DFT results

formula & symmetry & system & functional & result & measured \\
\hline
GeSSe & - & atomically thin sheet & PET-OMat-S (machine-learned potential) & lowest optical phonon at the zone centre (negative if imaginary) 127.0 cm⁻¹ & - \\
Mo2Se3Te & Pmm2 & -1.5% biaxial strain in the (010) plane & GLLB-SC & theoretical smallest direct gap 1.043 eV & Mo2Se3Te (alloy, P63/mmc): optical gap = 1.42 eV (1 layer, photoluminescence peak) \\
Hf₂CaSrO₆ & Fm-3m & - & MACE-MPA-0 (machine-learned potential) & shear modulus (Hill average) 94.29 GPa; Young's modulus (Hill average) 238.1 GPa; elastic constant C11 341.6 GPa; elastic constant C12 80.24 GPa; elastic constant C44 75.62 GPa; Poisson's ratio (Hill average) 0.263 & - \\
NbK₆AsSe₈ & R3 & - & DFT (PBEsol) & hole mass (harmonic mean over directions) 1.220 m_e & - \\